Task: estimate the PBE result for Sn2CdAu (P-6m2, #187) (-1.2% uniaxial strain along [11-20]).
Answer: density of states N(E) averaged over approximately EF ± 0.2 eV 0.476 states/eV per atom, elastic strain energy 0.441 meV/atom and uniaxial tensile stress (negative in compression) -0.368 GPa

As measured, GdN (Fm-3m) has an ordered moment of 7 μB (film, 79.4 nm, for Gd, SQUID saturation magnetisation).
Task: estimate the PBE result for rock-salt gadolinium mononitride.
Answer: density of states N(E) averaged over approximately EF ± 0.2 eV 0.046 states/eV per atom, spin polarization around the Fermi energy 84.83 % and maximum local spin moment 7.125 μB